First-principles data

| compound | space group | system | functional | remark | volume [Å³ per atom] | experiment |
|---|---|---|---|---|---|---|
| Ba2PbS3 | P-3m1 | - | PET-OMat-S (machine-learned potential) | - | 31.4 | - |
| orthorhombic NbKS₃ | Amm2 | - | r²SCAN | doubtful: it relaxed to a cell whose proportions differ from the given one's by over 8% | 25.2 | - |
| InB3P2As2 | Amm2 | - | MACE-MPA-0 (machine-learned potential) | - | 16.0 | - |
| monoclinic GaZnPdSr | Cm | - | r²SCAN | - | 22.8 | - |
| tetragonal Pd₂PtSi₂ | P4/mbm | - | r²SCAN | - | 14.3 | - |
| rock-salt CaO | Fm3̄m | - | vdW-DF-cx | - | 13.7 | volume = 13.97 Å³/atom (293 K, diffraction) |
| rhombohedral MoNaCl₆ | R3̄ | +1% uniaxial strain along [0001] | PET-OMat-S (machine-learned potential) | - | 27.6 | - |
| cubic AlFeMnW | F4̄3m | -1% biaxial strain in the (001) plane | r2SCAN+rVV10 | - | 12.1 | - |
| tetragonal Al₂PtNb | P4/mmm | -1.5% uniaxial strain along [001] | GGA-PBEsol | - | 15.3 | - |
| monoclinic SnGe₂S₆ | C2/c | - | r²SCAN | - | 25.3 | - |
| BeAlSiP3 | Cc | - | PET-OMat-S+D3(BJ) (machine-learned potential) | - | 17.5 | - |
| orthorhombic ordered Ba₀.₂₅Sr₀.₇₅CaSb | Amm2 | - | HSE | - | 35.5 | - |
| Mg4GeSn | R-3m | - | r²SCAN | - | 23.5 | - |
| ZrCuGeSi | P4/nmm | - | MS-B86bl | - | 15.9 | - |
| RuPt4 | R-3m | - | MACE-MPA-0 (machine-learned potential) | - | 15.3 | - |
| tetragonal AgLa₅ | P4/mmm | +1% biaxial strain in the (110) plane | HSE12s | - | 36.3 | - |
| tetragonal In₄ScLu₃ | I4/mmm | - | PET-MAD-S 1.6 (machine-learned potential) | - | 24.1 | - |
| W2SO5 | P4mm | +0.5% biaxial strain in the (110) plane | PBE0 | - | 19.3 | - |
| AlAsO4 | P2/c | - | DFT-LDA | - | 8.7 | AlAsO4 (P3121): volume = 13.61 Å³/atom (173 K, diffraction) |
| CdHgBi2As2 | Pm | - | optB86b-vdW | - | 27.2 | - |
| La2SnTe | R-3m | - | HSE | - | 35.1 | - |
| tetragonal IrLaCa₂Sr | P4/mmm | - | r2SCAN+rVV10 | - | 36.5 | - |
| triclinic BiScS₂ | P1 | - | GGA-PBEsol | - | 24.4 | - |
| rhombohedral LuCsTe₂ | R3̄m | - | r²SCAN | - | 38.4 | - |
| GaAl4P4Sb | R3m | - | PET-OMat-S (machine-learned potential) | - | 22.5 | - |
| TlMgF₃ fluoroperovskite | - | at 8 GPa | DFT-LDA | - | 11.9 | - |
| L12 InAg₃ | - | +1% uniaxial strain along [111] | GGA-PBEsol | doubtful: the k-mesh, or the interpolation on it, may be too coarse | 17.8 | unstrained InAg3 (Pm-3m): volume = 17.79 Å³/atom (diffraction) |
| L10 PtV | - | +2% uniaxial strain along [001] | MEAM (force field) | - | 14.2 | unstrained PtV (P4/mmm): volume = 14.08 Å³/atom (diffraction) |
| hexagonal Nb₄TaZrN₆ | P6̄m2 | - | PET-MAD-S 1.6 (machine-learned potential) | - | 10.9 | - |
| hexagonal Ni₂Si | P6̄2m | - | GGA-PBEsol | - | 10.7 | Ni2Si (P63/mmc): volume = 10.51 Å³/atom (diffraction) |
| tetragonal NiRh₂ScB | P4/mmm | - | GGA-PBEsol | - | 12.8 | - |
| tetragonal ordered PbS₀.₅Se₀.₂₅Te₀.₂₅ | P4mm | +4.5% uniaxial strain along [100] | MS-PBEl | - | 30.5 | - |